Task: estimate the HLE17 result for NiPt (#166).
Answer: density of states within about 0.2 eV of the Fermi level 0.801 states/eV per atom, mean Fermi velocity 4.536 10⁵ m/s, spin polarisation near the Fermi level -60.91 % and largest spin moment on one atom 0.837 μB
In the lab, Ni0.5Pt0.5 (alloy, Fm-3m) shows an ordered moment of 0.28 μB (for Ni, magnetic diffuse neutron scattering).

Task: estimate the GFN1-xTB (tight binding) result for SnGe8Si3 (#156).
Answer: volume 24.4 Å³/atom

Task: estimate the DFT-PBEsol result for Li2TlPO4 (#121) (-1% uniaxial strain along [100]).
Answer: energy relative to the unstrained cell 0.231 meV/atom and uniaxial stress, positive in tension -0.501 GPa

Q: What does PET-MAD-S 1.6 (machine-learned potential) give for KRb2Cu3AsP (#160)?
A: The formation energy is -0.37 eV/atom.

Q: What does HISS give for chalcopyrite CdGeP2 (#122)?
A: The theoretical smallest direct gap is 2.246 eV.
As measured, CdGeP2 (I-42d) has a band gap of 1.8 eV.

Q: What does mBJ give for Pb6Se3TeS2 (#12)?
A: The mean electron effective mass is 0.19 m_e.

Task: estimate the DFT-PBEsol result for Ba2Bi2O5 (P21/c).
Answer: formation energy -1.98 eV/atom

Task: estimate the hybrid DFT (HSE06) result for KNa2Au3P2 (#166) (+3% shear strain between [1-100] and [0001]).
Answer: theoretical band gap 0.88 eV

Q: What does DFT-PBEsol give for BaCdOPo (P63mc)?
A: The lowest optical phonon at the zone centre (negative if imaginary) is 29.28 cm⁻¹.

Task: estimate the DFT-PBEsol result for LiIn5 (#123).
Answer: formation energy -0.09 eV/atom

Q: What does mTASK give for HfZr2TiN4 (#65)?
A: The theoretical band gap is 0.00 eV.

Task: estimate the DFT-PBEsol result for MgSc2Pd3 (#123) (remark: without LO-TO splitting).
Answer: highest zone-center phonon frequency 297 cm-1

Task: estimate the DFT (LDA) result for BaZn (#221).
Answer: density of states within about 0.4 eV of the Fermi level 0.837 states/eV per atom, Drude plasma energy (mean over directions) 5.907 eV and resistivity times mean free path, ρλ (mean over directions) 11.60 10⁻¹⁶ Ω m²

Task: estimate the PET-MAD-S 1.6 (machine-learned potential) result for ordered Mg0.4Zn0.6Se (#160).
Answer: elastic constant C44 18.85 GPa, Poisson's ratio (Hill average) 0.310, longitudinal speed of sound in a polycrystal 4.404 km/s, transverse speed of sound in a polycrystal 2.309 km/s and elastic Debye temperature 266.1 K

Task: estimate the DFT (LDA) result for ordered Sn0.6Ge0.4S2 (#164).
Answer: theoretical band gap 0.41 eV

Q: What does DFT-PBEsol give for ordered Al0.5In0.5Sc (#47)?
A: The volume is 20.2 Å³/atom.